Q: What does diffusion Monte Carlo on cohesion (with LDA's fixed nodes, against r2SCAN) give for LiCaAlAs₂ [P3m1]?
A: The ΔE_coh (DMC − DFT) is -0.08 eV per atom.

Q: What does r²SCAN give for Mn₃IrH [P6₃/mmc]?
A: The ρ is 10.32 g cm⁻³, the energy relative to the most stable decomposition products is 21 meV atom⁻¹, the E_coh per atom is 4.10 eV per atom and the Fermi-level density of states is 0.50 per eV per atom.

Q: What does HSE06 give for Ag2GaAlTe4 [I-4]?
A: The calculated electronic band gap is 1.64 eV.

Task: estimate the r²SCAN result for thorium oxysulfide (ThOS) [P4/nmm].
Answer: volume 17.9 Å³/atom
In experiments on it, the volume is 17.62 Å³/atom (100 K, diffraction).

Task: estimate the HSE06 result for Cs2CdV2O6Cl2 [Cm].
Answer: calculated electronic band gap 4.18 eV

Q: What does r2SCAN+rVV10 give for Li₄Ni₃Mn₃O₁₀ [P1̄]?
A: The ρ is 5.02 g cm⁻³, the energy relative to the most stable decomposition products is 28 meV atom⁻¹ and the E_coh per atom is 4.93 eV per atom.

Q: What does r²SCAN give for NaZn₄Sb₃ [P6₃/mmc]?
A: The calculated electronic band gap is 0.00 eV.

Q: What does PBE give for Fe₉Si [Cmmm]?
A: The ρ is 7.83 g cm⁻³, the energy relative to the most stable decomposition products is 21 meV atom⁻¹, the E_coh per atom is 4.98 eV per atom and the Fermi-level density of states is 0.88 per eV per atom.
Experiment gives Fe0.9Si0.1 (disordered bcc solid solution, Im-3m) a density of 7.55 g/cm³ (298 K, approximate value).